First-principles data

Task: estimate the optB86b-vdW result for antiperovskite Ca₃SnO.
Answer: volume 22 Å³ per atom
As measured, it has a volume of 22.59 Å³/atom (diffraction).

Q: What does GGA-PBEsol give for trigonal InGa₂Bi₃ (P3m1)?
A: The volume is 34 Å³ per atom.

Task: estimate the GGA-PBEsol result for orthorhombic ScSr₂TaO₆ (Pmm2).
Answer: volume 13 Å³ per atom

Q: What does GGA-PBE give for tetragonal B₃Al₂Sb₅ (I-4m2) (-1% isotropic strain within the (001) plane)?
A: The volume is 23 Å³ per atom.